Calculated properties

LaAu2InO4 (C2/m, no. 12) by PBEsol -> ΔHf -1.57 eV per atom
YTaN2O (P4mm, no. 99), at 10 gigapascals by PBEsol -> computed min. direct gap 1.107 eV; vs measured: YTaN2O (alloy, Pnma) at ambient pressure: band gap 2.1 eV (diffuse reflectance)
HfTiCu (P4/nmm) by r²SCAN -> volume per atom 16.8 Å³ per atom
CSi7 (I-42m, no. 121) by r²SCAN -> computed electronic band gap 0.59 eV
La6GaPb2 (Amm2) by PBEsol (remark: doubtful: it relaxed to a cell whose proportions differ from the given one's by over 8%) -> volume per atom 31.2 Å³ per atom
LiIrNiGa (F-43m, no. 216) by HSE06 -> density of states N(E) averaged over approximately EF ± 0.2 eV 0.241 states/eV per atom, Fermi velocity averaged over the Fermi surface 9.484 10⁵ m/s
TcAgF6 (R-3, no. 148) by SevenNet-l3i5 (machine-learned potential) -> lowest optical phonon frequency at Γ (imaginary shown as negative) 47.22 1/cm
LuInCr2O8 (P-3m1, no. 164) by PBEsol -> electron effective mass m* 1.24 m_e